Cr2O8RbSc (space group C2/m); HSE06; computed energy gap 3.80 eV
Li3S3SeTa (space group R3m); r2SCAN+SOC; valence-band spin splitting 0.00 meV; spin splitting of the conduction band 0.00 meV; conduction-band spin-splitting coefficient α 0.06 eV Å
CrO7P2Rb (space group P21/c); r2SCAN+U; V/N 13.4 Å³/atom [experimental value: volume = 13.28 Å³/atom (298 K, diffraction)]
C14H10O4 (space group P2/c); r2SCAN+SOC; valence-band spin splitting 0.00 meV; valence-band spin-splitting constant 0.00 eV Å; spin splitting of the conduction band 0.00 meV; conduction-band spin-splitting coefficient α 0.00 eV Å
ordered BaAg2In1.5Ga0.5 (space group P-4m2); r2SCAN; real part of the dielectric constant at a wavelength of 633 nm -13; imaginary relative permittivity (2nk) at 633 nm 13
SnCl4·3H2O (space group P21/c); r2SCAN+rVV10; m*_DOS (electrons) 0.89 m_0; effective density of states in the conduction band at 300 K 2.1e+19 cm^-3; gap to the next-higher conduction band 0.24 eV; hole effective mass 33 m_0; valence band DOS mass 22 m_0; valence band effective density of states Nv at 300 K 2.7e+21 cm^-3
CrF6In2 (space group P-1); r2SCAN+U; average net Bader charge per In atom 1.54 e; average net Bader charge per Cr atom 1.62 e; average net Bader charge per F atom -0.78 e
Ge2IrNi5 (space group Pbam); r2SCAN; DOS at the Fermi level (SOC included) 0.57 per eV per atom
Al2Te2Y7 (space group Imm2); r2SCAN; closest Y–Al contact distance 2.97 Å; closest Y–Te contact distance 3.08 Å
Pd2ScY2 (space group P4/mbm); r2SCAN; color coordinate L* 79; CIE a* -3; CIE 1976 b* coordinate 13; metric chroma C*ab 14
Ag2In2Mg (space group Pmmn); r2SCAN; ρ × λ (worst axis) 20.1 ×10⁻¹⁶ Ω m²
CHf2N4 (space group P-3m1); r2SCAN; principal component of the electric field gradient at the hafnium site 23.1 ×10²¹ V/m²; hafnium electric field gradient (EFG) asymmetry parameter 0.00; magnitude of the Hf quadrupole coupling constant 1880 MHz; highest nuclear quadrupole resonance frequency of hafnium 403 MHz; principal component of the electric field gradient at the carbon site -4.16 ×10²¹ V/m²; carbon electric field gradient (EFG) asymmetry parameter 0.00
PtRuSb2Zr2 (space group I-42d); HSE06; computed energy gap 1.68 eV
RhS8V4 (space group P-1); r2SCAN; average net Bader charge per Rh atom 0.57 e; average net Bader charge per V atom 1.53 e; average net Bader charge per S atom -0.84 e
MgNbNi2 (space group Fm-3m); r2SCAN; color coordinate L* 78; CIE a* 2; CIE 1976 b* coordinate 0.00; metric chroma C*ab 2
CdF6Sn (space group R-3); r2SCAN; stiffness coefficient c15 -7.4 GPa
Ti3Ni12Si (space group P4/mmm); r2SCAN; interband ε2 at 0.5 eV 26; interband ε2 at 0.75 eV 31; interband ε2 at 1 eV 44; interband ε2 at 1.25 eV 55; interband ε2 at 1.5 eV 53; interband ε2 at 2 eV 36
Br5CsMgMn (space group C2/c); r2SCAN+U+rVV10; closest Mn–Br contact distance 2.51 Å; closest Mg–Br contact distance 2.56 Å; closest Cs–Br contact distance 3.46 Å
Pt5Sc (space group C2/m); r2SCAN; heat of formation -0.71 eV per atom
C24H36N2O6S2 (space group P-1); r2SCAN+rVV10; computed lowest direct bandgap 2.37 eV
MgNpO6Sr2 (space group P21/c); HSE06; computed lowest direct bandgap 4.27 eV
La3Ag2Zn2 (space group Immm); r2SCAN; V/N 25.9 Å³/atom
I6In2NaU (space group R3); r2SCAN+U; avg. Bader vol. (Na) 10.7 Å^3; avg. Bader vol. (In) 34.9 Å^3; avg. Bader vol. (U) 24.5 Å^3; avg. Bader vol. (I) 55.1 Å^3
B6NbZr2 (space group P6/mmm); r2SCAN; avg. Bader vol. (Zr) 11.8 Å^3; avg. Bader vol. (Nb) 11.6 Å^3; avg. Bader vol. (B) 9.0 Å^3
alpha-Na2O4U; r2SCAN shifted to the HSE06 gap; long-wavelength refractive index 1.88; ε_inf 3.55; real part of the complex refractive index at 589 nm 1.93; Δn (long-wavelength limit) 0.203; Δn(589 nm) 0.230; Vd 28
Br6CuPd (space group C2/m); r2SCAN+rVV10 shifted to the HSE06 gap; computed onset–gap separation (E_onset − E_gap) 0.16 eV; absorption threshold for vertical transitions at α = 10 μm⁻¹ 1.69 eV; linear absorption coefficient (direct transitions, 589 nm) 32 per μm; ideal solar cell efficiency η (thickness L = 0.5 μm, direct absorption) 27.8 %
Cs3(HPO4)(H2PO4) (space group Cm); r2SCAN; electron band mass 0.46 m_0
Al2CaCu3 (space group P6/mmm); r2SCAN; bulk modulus B0 92 GPa
Ag2InSe3 (space group Cc); r2SCAN+rVV10; ρ × λ (worst axis) 44.3 ×10⁻¹⁶ Ω m²
KCuSc2S4 (space group Cmcm); r2SCAN; hole effective mass along the a axis 0.38 m_0; hole effective mass along the c axis 1.2 m_0; hole eff. mass (b direction) 2.5 m_0
AgCa2Si (space group Fm-3m); r2SCAN; reflectance at a wavelength of 450 nm 53 %; reflectance at a wavelength of 550 nm 48 %; reflectance at a wavelength of 633 nm 50 %; reflectance at a wavelength of 650 nm 51 %
Rb2NbI5Cl (space group I4mm); r2SCAN+rVV10; energy separation to the next valence band of the same spin 0.44 eV